DFT results

Calculations on Br2H4MnO2 (C2/m, monoclinic) (+1% [010] uniaxial strain) with r2SCAN+rVV10 (remark: not the ground state) yield a magnetic moment of 0.56 μB/atom.
With GW (G0W0 from LDA), we obtain for stishovite (silicon(IV) oxide) (P4_2/mnm, tetragonal) (-1.2% [110] uniaxial strain) a calculated E_gap of 8.13 eV. As measured, unstrained SiO2 (P42/mnm) has an optical gap of 8.75 eV (single crystal, 290 K, optical absorption threshold).
With DFT-PBEsol, we obtain for Ba2ClP (R-3m, rhombohedral) ((10-10) plane strained biaxially by +3%) a unit-cell edge length a of 4.548 Å, a unit-cell edge length c of 23.00 Å, a density of 4.023 g/cm3, an avg. NN distance rNN of 3.187 Å, a minimum distance from Cl to its nearest neighbors of 3.363 Å and a first-shell Cl bond distance (max.) of 3.435 Å. As measured, unstrained Ba2ClP (anti-α-NaFeO2 type, R-3m) has a = 4.63, c = 22.71 Å and a density of 4.01 g/cm³.
Calculations on MoN4W2Zr (P2/m, monoclinic) with DFT-PBEsol (remark: doubtful: the k-mesh, or the interpolation on it, may be too coarse) yield a near-Fermi-level density of states (DOS, window half-width ≈ 0.2 eV) of 0.412 states/eV per atom.
With DFT-PBE, we obtain for Bi2Co3Te2 (C2/m, monoclinic) a volume per atom of 23.0 Å³/atom.
Calculations on HfZrGe2O8 (I-4m2) with DFT-PBE (remark: doubtful: it includes the strain energy of another functional's geometry) yield a ΔHf of -2.48 eV atom⁻¹.
Calculations on CuGaO8W2 (P2, monoclinic) ((001) plane strained biaxially by +3%) with DFT-PBEsol yield a first-shell W bond distance (max.) of 2.058 Å and a relative change in the (001) interplanar spacing of -2.325 %.
With DFT-PBEsol, we obtain for SnHf3O8 (P3m1) a volume per atom of 29.5 Å³/atom.
With DFT-r2SCAN, we obtain for zirconium(IV) carbide (ZrC) (P-6m2, hexagonal) a volume per atom of 13.6 Å³/atom. As measured, ZrC (Fm-3m) has a volume of 12.98 Å³/atom (298 K, diffraction).
With AM05, we obtain for Pb3SeTe2 (P-3m1, trigonal) a ΔHf of -0.47 eV atom⁻¹.
Calculations on ordered Mg0.5Zn0.5Te (Amm2, orthorhombic) with rev-vdW-DF2 yield a calculated E_gap of 0.00 eV.
Calculations on ordered InSe0.25S0.75 (P-3m1, trigonal) (ordering with P-3m1 symmetry, 17% of pairs unlike) with MACE-MPA-0+D3(BJ) (machine-learned potential) yield a bulk modulus K of 37 GPa.
With PBE+U, we obtain for Pb3ZrTi2O9 (P4mm) (+1.5% biaxial strain in the (001) plane) an average electron effective mass of 1.05 m_0.
Calculations on B5InN3P3 (P-6m2, hexagonal) with DFT (LDA) (remark: doubtful: it includes the strain energy of another functional's geometry) yield a ΔHf of 0.39 eV atom⁻¹.
With AM05, we obtain for YNi3 (Pm-3m) a ΔHf of -0.20 eV atom⁻¹.
Calculations on B2 W0.5Mo0.5 (-1.5% [111] uniaxial strain) with DFT-PBEsol yield a volume per atom of 15.4 Å³/atom.
With PET-OMat-S (machine-learned potential), we obtain for Al10CuMo (R-3, rhombohedral) a C44 of 20.92 GPa, a Voigt-Reuss-Hill Poisson ratio ν_VRH of 0.366, a longitudinal wave speed cL in a polycrystal of 6.153 km s⁻¹, an aggregate shear-wave velocity VS of 2.832 km s⁻¹ and a θD from the mean sound velocity of 379.5 K.
With DFT-PBE, we obtain for RbAgO (I4/mmm) (-1.5% biaxial strain in the (001) plane, other dimensions held) (remark: doubtful) a directionally averaged hole effective mass (harmonic mean) of 3.479 m_0.
Calculations on WC-type niobium(III) nitride (P-6m2, hexagonal) with PET-OMAD-S (machine-learned potential) yield a ΔHf of -1.35 eV atom⁻¹. When NbN (phase not stated) is measured, the formation enthalpy is -56.2 kcal/mol (298 K).
Calculations on NiAs-type magnesium telluride (P6_3/mmc, hexagonal) with HSE06@PBE yield a calculated lowest direct bandgap of 2.826 eV. As measured, MgTe (F-43m) has a band gap of 3.6 eV.
With HSE06@PBE, we obtain for Au2S4SiZn (I-42m, tetragonal) (at 6 gigapascals) a calculated E_gap of 1.53 eV.
With DFT-PBEsol, we obtain for Al2InN3 (Immm, orthorhombic) a density of 5.932 g/cm3, an avg. NN distance rNN of 2.047 Å, a unit-cell edge length a of 2.996 Å, a b of 4.329 Å, a unit-cell edge length c of 9.100 Å and an average distance from the Al site to its 6 nearest neighbors of 2.105 Å.
Calculations on silver chromium disulfide (AgCrS2) (R3m, rhombohedral) (spin-polarized, FM) with DFT-r2SCAN yield a largest local magnetic moment (spin contribution) of 2.821 Bohr magnetons. In the lab, AgCrS2 (R3m) shows an ordered moment of 2.66 μB (for Cr, 1.5 K, neutron powder diffraction).
Calculations on rutile-type iron difluoride ((001) plane strained biaxially by +2%, remaining dimensions unchanged) with DFT-r2SCAN yield a magnetic moment of 0.00 μB/atom. Experimentally, FeF2 (amorphous) has a saturation moment per atom of 1.3 μB (film, approximate; saturated at high field, below 21 K, magnetization).
Calculations on gamma-trisilicon tetranitride (Fd-3m, cubic) ((110) plane strained biaxially by +1.6%) with DFT-r2SCAN yield an average electron effective mass of 0.38 m_0. Measurements on Si3N4 (amorphous) find an electron mass of 0.5 m_e (film, approximate value).
With TPSS, we obtain for La4Si3O12 (R-3) (remark: doubtful) a directionally averaged hole effective mass (harmonic mean) of 2.430 m_0.
Calculations on MgZnO2 (P3m1) (P3m1 order with 33% unlike pairs) with DFT-r2SCAN yield a calculated E_gap of 1.97 eV. In experiments on MgZnO2 (alloy, P63mc), the band gap is 4.5 eV (film).
With rev-vdW-DF2, we obtain for ordered MoS0.5SeTe0.5 (Pm, monoclinic) a ΔHf of -0.63 eV atom⁻¹.
Calculations on BaCCd2Te (P3m1, trigonal) with vdW-DF-C09 yield a C44 of 30.37 GPa, a Voigt-Reuss-Hill Poisson ratio ν_VRH of 0.299, a longitudinal wave speed cL in a polycrystal of 3.653 km s⁻¹, an aggregate shear-wave velocity VS of 1.957 km s⁻¹ and a θD from the mean sound velocity of 221.9 K.
With rev-vdW-DF2, we obtain for ordered W0.5Mo0.5Se1.75Te0.25 (Pm, monoclinic) ((100) plane strained biaxially by +1.5%, remaining dimensions unchanged) a directionally averaged hole effective mass (harmonic mean) of 0.936 m_0, a strain-induced change in total energy of 5.903 meV per atom and an average in-plane normal stress (+ tensile, − compressive) of 3.000 GPa.
Calculations on ordered CdS0.5Se0.5 (P3m1, trigonal) with PET-OMat-S (machine-learned potential) yield a volume per atom of 28.0 Å³/atom.
Calculations on hcp rhenium (at 10 gigapascals) with DFT-r2SCAN yield a unit-cell edge length a of 2.735 Å, a unit-cell edge length c of 4.434 Å, a density of 21.54 g/cm3, an avg. NN distance rNN of 2.722 Å, a minimum distance from Re to its nearest neighbors of 2.722 Å and a first-shell Re bond distance (max.) of 2.735 Å. Experimentally, Re (P63/mmc) at ambient pressure has a density of 21.03 g/cm³ (293 K). Experimentally, Re (hexagonal, P63/mmc) at ambient pressure has a = 2.758 Å.